{"formula": "cubic EuTe", "sg": "Fm3̄m", "case": "uniaxial strain ∥ [111]: -2%", "xc": "GGA-PBEsol", "volume per atom [Å³ per atom]": 32.1, "lab value": "unstrained EuTe (Fm-3m): volume = 35.68 Å³/atom (diffraction)"}
{"formula": "cubic Li₃Bi", "case": "uniaxially strained by -2.25% along [111], zero transverse strain", "xc": "r²SCAN", "electron effective mass m* [m_e]": 0.33}
{"formula": "orthorhombic Sc₂AlN₃", "sg": "Immm", "case": "(001) plane strained biaxially by +0.5%", "xc": "GGA-PBEsol", "hole effective mass (harmonic mean over directions) [m_e]": 0.405, "energy relative to the unstrained structure [meV/atom]": 0.800, "⟨σ_∥⟩ (tension positive) [GPa]": 2.499}
{"formula": "B31 NiSi", "case": "(001) plane strained biaxially by +0.8%", "xc": "CHGNet 0.3.0 (machine-learned potential)", "volume per atom [Å³ per atom]": 12.2, "lab value": "unstrained NiSi (Pnma): volume = 12.10 Å³/atom (diffraction)"}
{"formula": "rock-salt ScAs", "xc": "r²SCAN", "VRH Poisson's ratio": 0.226, "polycrystalline longitudinal sound velocity [km/s]": 5.996, "v_t (polycrystal) [km/s]": 3.567, "Debye temperature Θ_D from the average sound velocity [K]": 429.6}
{"formula": "trigonal CdSiMoO₆", "sg": "P312", "case": "uniaxial strain ∥ [11̄00]: +3.6%", "xc": "DFT-LDA", "computed minimum direct band gap [eV]": 2.036}
{"formula": "hexagonal FeSb", "sg": "P6₃/mmc", "case": "in the ferromagnetic phase", "xc": "r²SCAN", "total magnetic moment per atom [μ_B/atom]": 1.01}
{"formula": "trigonal ordered WS₁.₂₅Se₀.₇₅", "sg": "P3m1", "case": "(0001) plane strained biaxially by -3%", "xc": "DFT-LDA", "electron effective mass m* [m_e]": 0.42}